First-principles data

Formula; Space group; Functional; Remark; Result; experimental value
Ti3Mn3C; Fd-3m, #227; DFT (r2SCAN); -; "maximum on-site magnetic moment 3.02 μ_B; μ_0M_s 0.24 T; magnitude of the spin polarization at the Fermi level 42 %"; -
MnTcO4; I41md, #109; DFT (r2SCAN); -; "maximum on-site magnetic moment 2.48 μ_B; μ_0M_s 0.00 T; magnitude of the spin polarization at the Fermi level 0.00 %"; -
CuCoIn2Se5; P-3, #147; r2SCAN+rVV10; the magnetic order is undecided; "maximum on-site magnetic moment 1.14 μ_B; μ_0M_s 0.01 T; magnitude of the spin polarization at the Fermi level 21 %; energy gain of the FM state over the most stable alternative spin configuration 0.0 meV per magnetic atom"; -
inverse spinel copper ferrite; Imma, #74; r2SCAN+U; -; "maximum on-site magnetic moment 3.95 μ_B; μ_0M_s 0.16 T; energy gain of the FM state over the most stable alternative spin configuration -188 meV per magnetic atom"; CuFe2O4 (inverse spinel): saturation magnetisation 0.17 T
WFeSi2; P-6m2, #187; DFT (r2SCAN); -; "maximum on-site magnetic moment 1.86 μ_B; μ_0M_s 0.39 T; magnitude of the spin polarization at the Fermi level 16 %; energy gain of the FM state over the most stable alternative spin configuration 8 meV per magnetic atom"; -
OsNbO4; I41/a, #88; DFT (r2SCAN); -; "maximum on-site magnetic moment 0.34 μ_B; μ_0M_s 0.00 T; magnitude of the spin polarization at the Fermi level 0.00 %; energy gain of the FM state over the most stable alternative spin configuration -32 meV per magnetic atom"; -
beta-manganese dioxide; -; hybrid DFT (HSE06); -; "maximum on-site magnetic moment 2.53 μ_B; μ_0M_s 0.00 T; energy gain of the FM state over the most stable alternative spin configuration -30 meV per magnetic atom"; ordered moment 2.34 μB (for Mn)
YZrIrO6; Cc, #9; DFT (r2SCAN); -; "maximum on-site magnetic moment 0.75 μ_B; μ_0M_s 0.00 T; magnitude of the spin polarization at the Fermi level 0.00 %; energy gain of the FM state over the most stable alternative spin configuration -17 meV per magnetic atom"; -
Sr5VSb4; P1, #1; DFT (r2SCAN); the magnetic order is undecided; "maximum on-site magnetic moment 1.63 μ_B; μ_0M_s 0.01 T"; -
Cr2GaGe; Cmcm; DFT (r2SCAN); -; "maximum on-site magnetic moment 3.25 μ_B; μ_0M_s 0.00 T; magnitude of the spin polarization at the Fermi level 0.00 %; energy gain of the FM state over the most stable alternative spin configuration -210 meV per magnetic atom"; -
SrRu2O4; P42/mmc; DFT (r2SCAN); -; "maximum on-site magnetic moment 1.11 μ_B; μ_0M_s 0.00 T; energy gain of the FM state over the most stable alternative spin configuration -6 meV per magnetic atom"; -
ZrCoPd2; Pbcm, #57; DFT (r2SCAN); -; "maximum on-site magnetic moment 1.82 μ_B; μ_0M_s 0.00 T; magnitude of the spin polarization at the Fermi level 0.00 %; energy gain of the FM state over the most stable alternative spin configuration -10 meV per magnetic atom"; -
LaNdAcMnPO3Te; P4/nmm; hybrid DFT (HSE06); 4f moments left out; maximum on-site magnetic moment 4.11 μ_B; -
Cu3NiO6; P21/m, #11; r2SCAN+U; the magnetic order is undecided; "maximum on-site magnetic moment 0.23 μ_B; μ_0M_s 0.00 T; magnitude of the spin polarization at the Fermi level 0.00 %; energy gain of the FM state over the most stable alternative spin configuration 0.0 meV per magnetic atom"; -
CaMn2F6; I4/mmm, #139; r2SCAN+U; -; "maximum on-site magnetic moment 4.42 μ_B; μ_0M_s 0.00 T; energy gain of the FM state over the most stable alternative spin configuration -5.5 meV per magnetic atom"; -
CoPb; P4/nmm, #129; DFT (r2SCAN); the magnetic order is undecided; "maximum on-site magnetic moment 1.95 μ_B; μ_0M_s 0.51 T; magnitude of the spin polarization at the Fermi level 36 %; energy gain of the FM state over the most stable alternative spin configuration 0.0 meV per magnetic atom"; -